Simulation summary

Crystal	Space group	System	Theory	Remark	Result	observed
antifluorite Na2Te	-	-	DFT-PBE	-	volume 32.7 A^3/atom	volume 32.60 Å³/atom (diffraction)
B2AlP2Sb	I-4m2	-	DFT-PBEsol	-	isotropic shear modulus μ (Hill approximation) 76.44 GPa; Hill-averaged Young's modulus 186.3 GPa; C11 217.7 GPa; C12 33.88 GPa; C13 69.90 GPa; C33 213.6 GPa	-
ZnMg3O4	Pm-3m	-	HSE06@PBE	-	computed band gap E_g 4.21 eV	-
AlIn2N3	P-3m1	sheared by +4.5% between the [0001] and [11-20] axes	DFT-PBEsol	without LO-TO splitting	highest phonon wavenumber at q = 0 (without LO–TO splitting) 610 cm⁻¹	-